First-principles data

Q: What does HSE06 hybrid DFT give for In3TaS4 (indium tantalum sulfide) in I-43m?
A: The E_f is -0.63 eV atom⁻¹.

Task: estimate the r2SCAN meta-GGA result for ordered In0.5Ga0.5As0.5P0.5 in P-4m2 (-1.5% uniaxial strain along [001]).
Answer: strain energy 1.244 meV per atom and applied uniaxial stress (σ > 0 for tension) -1.081 GPa

Q: What does HSE06 hybrid DFT give for Sr2ZnO2Cl2 in I4/mmm?
A: The computed band gap is 3.35 eV.
As measured, it has a band gap of 3.66 eV (powder, 295 K, diffuse reflectance).

Task: estimate the HSE06 hybrid DFT result for CoWN2 in P63mc (remark: not the ground state).
Answer: E_f -0.37 eV atom⁻¹